Computed values

BaSrHfZrO6 in Pmmm, orthorhombic was studied in HSE, where its computed bandgap energy equals 4.92 eV.
VGe2Bi in R3m, rhombohedral was studied in LDA, where its net magnetic moment μ equals 0.31 μB/atom.
Within GGA-PBEsol, PbFCl-type neodymium oxychloride is found to have an a-axis lattice constant of 3.957 Å, a lattice parameter c of 6.701 Å, a calculated density of 6.195 g/cm3, an average distance from each atom to its closest neighbor of 2.553 Å, a shortest Cl–X distance (X in the first shell) of 3.063 Å and a longest Cl–neighbour distance in the first coordination sphere of 3.957 Å. In experiments on it, a = 4.025, c = 6.775 Å (PbFCl type, 298 K).
Ag2In in P6_3/mmc, hexagonal (under 10 GPa pressure) was studied in GGA-PBE, where its near-Fermi-level density of states (DOS, window half-width ≈ 0.2 eV) equals 0.210 states/eV per atom.
AgSbCl4 in C2/m, monoclinic ((100)-plane biaxial strain: +2%) was studied in vdW-DF-cx (remark: doubtful), where its hole conductivity effective mass (directional harmonic mean) equals 2.148 mₑ.
HfZrTi2O8 in C222, orthorhombic was studied in r²SCAN, where its computed smallest valence-to-conduction band gap at the same k-point equals 2.651 eV.
Ga3NSe3 in P-62m, hexagonal (under 1.5 GPa pressure) was studied in PBE+D3(BJ), where its volume change equals -10.27 %.
GeSnPCl in R3m, rhombohedral was studied in revTPSS (remark: doubtful: it includes the strain energy of another functional's geometry), where its formation energy equals -0.25 eV per atom.
Within PET-MAD-S 1.6 (machine-learned potential), In5GaP5Sb in P3m1, trigonal is found to have an elastic modulus C44 of 24.24 GPa, a polycrystalline Poisson's ratio ν (Hill average) of 0.299, a theoretical Vickers hardness (H_v, empirical model) of 4.316 GPa, a polycrystalline P-wave velocity of 4.524 km s⁻¹, an aggregate shear-wave velocity V_S of 2.422 km s⁻¹ and a Debye temperature from elastic constants of 271.4 K.
ordered InP0.75Sb0.25 in Amm2, orthorhombic (+1.2% axial strain in the [010] direction) was studied in LDA, where its energy relative to the unstrained structure equals 0.968 meV/atom and its longitudinal stress in uniaxial tension (+) or compression (−) equals 0.954 GPa.
Within PW91, gamma-TiCu (under 5 GPa pressure) is found to have a near-Fermi-level density of states (DOS, window half-width ≈ 0.2 eV) of 0.579 states/eV per atom and a mean Fermi velocity ⟨v_F⟩ of 3.951 10⁵ m/s.
PbSbAsO6 in P312 (-1% biaxial strain in the (0001) plane) was studied in GGA-PBE, where its energy relative to the unstrained structure equals 2.719 meV/atom and its avg. in-plane stress (+ = tension) equals -2.879 GPa.
Within GGA-PBE, PtCoO2 delafossite is found to have an average volume per atom of 10.5 A^3/atom.
ordered HgS0.5Se0.5 in P3m1, trigonal ((0001)-plane biaxial strain: -2.25%) was studied in GGA-PBE, where its average volume per atom equals 28.1 A^3/atom.
Within r²SCAN, LaBiAl2O6 in Fm-3m, cubic (constrained to the LaLuAl2O6 lattice) is found to have an electron effective mass of 0.26 mₑ.
W4GaAlC2 in P-6m2, hexagonal (constrained to the Cr4GaAlC2 lattice) was studied in GGA-PBE, where its near-Fermi-level density of states (DOS, window half-width ≈ 0.2 eV) equals 0.451 states/eV per atom.
Ge3TiO8 in C2/m (on the lattice of Ge3SiO8) was studied in GGA-PBE, where its electron effective mass equals 1.32 mₑ.
SnPbTe2 in P4/nmm was studied in GGA-PBE, where its computed bandgap energy equals 0.27 eV.
BaSrGa4Te8 in C2, monoclinic (-0.75% axial strain in the [001] direction) was studied in HSE06@PBE, where its computed bandgap energy equals 0.66 eV.
A two-dimensional crystal of Sc2As2SeS3Te2 (constrained to the Sc2Sb2SeS3Te2 lattice) was studied in HSE, where its computed bandgap energy equals 1.72 eV.
AlBi2FeO6 in R3, rhombohedral (constrained to the ScBi2FeO6 lattice) was studied in GGA-PBE (remark: doubtful), where its hole conductivity effective mass (directional harmonic mean) equals 2.565 mₑ.
Within GGA-PBEsol, Cd4As2S in P3m1, trigonal is found to have a calculated density of 5.259 g/cm3, an average distance from each atom to its closest neighbor of 2.514 Å, an a-axis lattice constant of 4.447 Å, a lattice parameter c of 11.65 Å and an average Cd-site bond length (first coordination sphere) of 2.657 Å.
LaBiIn2O6 in P-3m1, trigonal was studied in GGA-PBEsol, where its computed smallest valence-to-conduction band gap at the same k-point equals 2.414 eV.
Co4GeSi3 in R3 (+1.5% biaxial strain in the (0001) plane) was studied in GGA-PBE, where its average volume per atom equals 11.5 A^3/atom.
Within SCAN, Cs2SnAs2 in Ibam, orthorhombic is found to have a computed smallest valence-to-conduction band gap at the same k-point of 1.461 eV.
CdSnGe2O4 in P4mm, tetragonal was studied in rev-vdW-DF2, where its formation energy equals -1.07 eV per atom.
Pd5InAs in P4/mmm, tetragonal was studied in AM05, where its near-Fermi-level density of states (DOS, window half-width ≈ 0.2 eV) equals 0.183 states/eV per atom.
Within r²SCAN, AgP3 in Pm-3m is found to have a computed bandgap energy of 0.00 eV.
rock-salt silver chloride in Fm-3m, cubic (relaxed from the rocksalt structure) was studied in HSE06@PBE, where its computed bandgap energy equals 2.35 eV. In the lab, it shows a band gap of 3.0 eV.
Within RPBE, fluorite-type platinum dialuminide ((001)-plane biaxial strain: -1%) is found to have a computed bandgap energy of 0.00 eV. When unstrained PtAl2 (Fm-3m) is measured, the band gap is 0 eV (a metal, no gap).
Ga6PAs3Sb2 in P3m1, trigonal was studied in r²SCAN, where its average volume per atom equals 20.2 A^3/atom.
YNbO4 (yttrium niobate) in Cmmm, orthorhombic was studied in MACE-MPA-0 (machine-learned potential), where its bulk modulus B_0 equals 161 GPa.